Compound; Space group; Case; Method; Result; experimental value
BaAg4PbS4; P-3m1, no. 164; -; HSE06; ΔH_f -0.66 eV per atom; -
Nb9Se; C2/m, no. 12; -; r2SCAN+rVV10; ΔH_f -0.13 eV per atom; -
MnI2 (manganese diiodide); P6_3mc, no. 186; -; r2SCAN+U; "site magnetic moment (max.) 4.65 μ_B; saturation magnetic polarisation J_s 0.00 T; energy by which FM order is favored over the best competing order -1 meV per magnetic atom"; MnI2 (hexagonal, P-3m1): ordered moment 4.6 μB (for Mn, neutron diffraction)
Sr5PdZn4; P-1, no. 2; -; r²SCAN; V/N 30.5 Å3/atom; -
Ba2PdO2I2; I4/mmm, no. 139; -; r2SCAN+rVV10; V/N 25.8 Å3/atom; -
Tl4ZrO4; I-4, no. 82; -; r2SCAN+rVV10; ΔH_f -1.55 eV per atom; -
BaMg2As2; I4/mmm, no. 139; element: Ba; a learned potential, harmonic, on a structure that the potential relaxed and DFT didn't; "minimum optical mode frequency at Γ from a machine-learning force field (MLFF, imaginary modes negative) 62 cm⁻¹; highest zone-centre mode wavenumber from an ML force field neglecting LO/TO splitting 313 cm⁻¹; MLIP-predicted frequency of the softest cell-doubling mode (negative for an unstable mode) 40 cm⁻¹; largest imaginary phonon frequency from a machine-learning potential (given as negative, 0 if none) 0 cm⁻¹; phonon ω_max (MLIP) 364 cm⁻¹; mean phonon frequency ⟨ω⟩ (MLIP) 171 cm⁻¹"; -
CuSCN (copper thiocyanate); P6_3mc, no. 186; -; r2SCAN+D4; V/N 16.7 Å3/atom; CuSCN (Pbca): volume 16.53 Å³/atom (diffraction)
LiBaMnSb2; I-4m2, no. 119; -; r²SCAN; V/N 27.3 Å3/atom; -
PtBe4Al; F-43m, no. 216; -; r²SCAN; bulk modulus B 166 GPa; -
Cs2LiAlF6; R-3m, no. 166; -; r²SCAN; "ρ_calc 4.39 g/cm³; atomization energy per atom 4.61 eV per atom"; -
NaZn4As3; R-3m; -; r²SCAN; ΔH_f -0.36 eV per atom; -
Li3In; P63/mmc; -; GGA-PBE; magnetic moment 0.00 μB per atom; -
Lu3SnB; Pm-3m, no. 221; -; r²SCAN; "ρ_calc 9.49 g/cm³; energy relative to the most stable decomposition products 32 meV per atom; atomization energy per atom 5.08 eV per atom; DOS(E_F) 0.25 per eV per atom"; -
BaGd2CoO5; Immm; -; GGA-PBE; "ρ_calc 7.62 g/cm³; energy relative to the most stable decomposition products 62 meV per atom; atomization energy per atom 5.98 eV per atom; DOS(E_F) 0.24 per eV per atom"; -
Cs4MnS4; P-1, no. 2; compare: mixture; GGA-PBEsol; "volume calculated with the PBEsol functional 33.61 Å3/atom; PBEsol formation energy -0.940 eV per atom; highest PBEsol on-site magnetic moment 3.66 μ_B"; -